Simulation summary

## Y2Sc6SbAs7 [Imm2, no. 44]
MS-B86bl results
cell volume per atom: 22.4 Å3/atom

## C2H7N3S2 [P-1, no. 2]
PET-OMAD-S+D3(BJ) (machine-learned potential) results
cell volume per atom: 9.0 Å3/atom

## BaCuZn2 [R-3m, no. 166]
LDA results
density of states within about 0.2 eV of the Fermi energy: 0.673 states/eV per atom
Fermi-surface average of v_F: 5.055 10⁵ m/s

## WBi2 [I4/mcm, no. 140]
SevenNet-l3i5 (machine-learned potential) results
remark: doubtful: it relaxed to a cell whose proportions differ from the given one's by over 8%
formation enthalpy: 0.58 eV atom⁻¹

## C6H3Cl3 [C2/c, no. 15], -2.4% biaxial strain parallel to (001)
r2SCAN+rVV10 results
direction-averaged hole mass m_h (harmonic mean): 1.788 mₑ
strain energy per atom: 1.414 meV per atom
average in-plane normal stress (+ tensile, − compressive): -0.661 GPa

## Sr2PbO4 [Cmce]
LDA results
computed electronic band gap: 1.50 eV
measured: Sr2PbO4 (orthorhombic Pbam): band gap 1.75 eV (powder, 300 K, UV-Vis diffuse reflectance)

## SrMnSb2 [P4/nmm, no. 129], +1.5% biaxial strain parallel to (001)
HSE06 results
largest atomic spin magnetic moment: 4.465 μ_B
measured: unstrained SrMnSb2 (orthorhombic Pnma): ordered moment 4 μB (single crystal, for Mn, 80 K, single-crystal neutron diffraction)

## CrB-type YGe [Cmcm]
RPA@r2SCAN results
formation enthalpy: -0.97 eV atom⁻¹

## Ba2CaNbS6 [C2/m, no. 12], external pressure of 2 GPa
PET-OMat-S (machine-learned potential) results
cell volume per atom: 25.2 Å3/atom

## MnSi [Pm-3m]
GW (G0W0 from PBE) results
density of states within about 0.2 eV of the Fermi energy: 0.881 states/eV per atom
Fermi-surface average of v_F: 3.906 10⁵ m/s

## Cd2EuSb2 [P-3m1]
r2SCAN results
formation enthalpy: -0.64 eV atom⁻¹

## InTlCl6 [R-3, no. 148]
HSE06 results
computed electronic band gap: 2.47 eV

## Mo2V2FeCoGa2 [P-4m2, no. 115]
PET-OMat-S (machine-learned potential) results
cell volume per atom: 13.6 Å3/atom

## Sr2RuZnO6 [I4/m, no. 87]
r2SCAN results
formation enthalpy: -2.07 eV atom⁻¹

## KVN2 [Fd-3m, no. 227]
SG4 results
Voigt-Reuss-Hill Poisson ratio ν_VRH: 0.367
polycrystalline longitudinal sound velocity: 7.289 km/s
S-wave velocity of the polycrystalline material: 3.338 km/s
elastic-constant Debye temperature T_D: 433.4 K

## AlGaTe2 [Cm]
PET-OMAD-S+D3(BJ) (machine-learned potential) results
cell volume per atom: 28.4 Å3/atom

## Pd10SeS7 [P1, no. 1]
r2SCAN+rVV10 results
density of states within about 0.4 eV of the Fermi energy: 0.418 states/eV per atom

## MgPdGa [I4mm, no. 107]
r2SCAN results
min. optical phonon freq. at Γ (imag. as negative): 141.0 cm⁻¹

## Sr2RuSnO6 [P4/mmm]
SevenNet-l3i5 (machine-learned potential) results
remark: without LO-TO splitting
maximum zone-center phonon frequency (no LO-TO splitting): 722 cm⁻¹

## HfV2C2 [C2]
PET-OMAD-S (machine-learned potential) results
Voigt–Reuss–Hill shear modulus: 121.5 GPa
E_VRH: 301.2 GPa
maximum zone-centre phonon frequency ω_max of the modelled cell: 769.4 cm⁻¹
E − E(Immm ordering): 124.0 meV per atom
Voigt-Reuss-Hill Poisson ratio ν_VRH: 0.239
polycrystalline longitudinal sound velocity: 6.406 km/s

## AlGaIn6N6As2 [Cm, no. 8]
PBEsol results
density of states within about 0.4 eV of the Fermi energy: 0.105 states/eV per atom

## Zr3TiAs4 [P3m1, no. 156], external pressure of 2.5 GPa
PBEsol results
cell volume per atom: 18.7 Å3/atom

## KHgPS4 [I-4, no. 82]
r2SCAN results
computed E_g^dir: 2.746 eV

## Hf4C2AsSe [P-6m2, no. 187], -2.25% biaxial strain parallel to (0001)
SevenNet-0 (machine-learned potential) results
cell volume per atom: 15.5 Å3/atom